Formula; Symmetry; Case; Method; Remark; Result; experiment
PtSnS2; Cmcm; -; r2SCAN+rVV10; -; magnetic moment per atom 0.00 μB/atom; -
Zr2Nb6Mn9Be2; P-6m2; -; DFT (r2SCAN); -; "ρ 7.20 g/cm^3; E_hull (compound itself excluded from the hull) 44 meV/atom; cohesion energy 4.62 eV atom⁻¹; DOS at EF 0.84 per eV per atom"; -
La2FeCrO6; P21/c; -; r2SCAN+U; -; "ρ 6.65 g/cm^3; E_hull (compound itself excluded from the hull) 9 meV/atom"; -
CaMg3Cd2Bi2Sb2; P2/m; -; DFT (r2SCAN); -; "G-modulus 20 GPa; Young modulus 52 GPa"; -
Pd4P; Pm; (120) surface; DFT (r2SCAN); -; surface energy γ 1.33 J m⁻²; -
Mg4NiMn3O8; C222; -; hybrid DFT (HSE06); -; "calculated Eg^dir 3.65 eV; ρ 4.71 g/cm^3; E_hull (compound itself excluded from the hull) 38 meV/atom"; -
Cu5MnO4; C2/m; -; r2SCAN+U; the magnetic order is undecided; magnetic moment per atom 0.00 μB/atom; -
Be6P3N; Ia-3; -; DFT (r2SCAN); -; volume 11.4 Å^3/atom; -
Al2TeSe; P63mc; -; G0W0 from r2SCAN (with r2SCAN's spin-orbit coupling added); -; "calculated direct QP gap (G₀W₀+SOC) 2.53 eV; calculated G₀W₀+SOC gap difference Eg(direct) − Eg(fundamental) 0.52 eV"; -
TiAuP; I4/mmm; -; r2SCAN+rVV10; -; magnetic moment per atom 0.00 μB/atom; -
CaOs2O6; Pmc21; -; DFT (r2SCAN); -; ΔHf -1.63 eV atom⁻¹; -
KMgH3; Pm-3m; -; DFT (r2SCAN); -; K0 38 GPa; -
CsAu; Cmcm; no spin; DFT (r2SCAN); -; volume 40.1 Å^3/atom; CsAu (Pm-3m): volume 38.60 Å³/atom (293 K, diffraction)
Ti15VO24; P1; -; r2SCAN+U; -; "ρ 4.44 g/cm^3; E_hull (compound itself excluded from the hull) 9 meV/atom"; -
NiBeB; Pnma; -; DFT (r2SCAN); -; magnetic moment per atom 0.00 μB/atom; -
Bi4Fe2O9; C2; -; r2SCAN+rVV10; -; "ρ 7.71 g/cm^3; E_hull (compound itself excluded from the hull) 96 meV/atom; cohesion energy 4.43 eV atom⁻¹"; -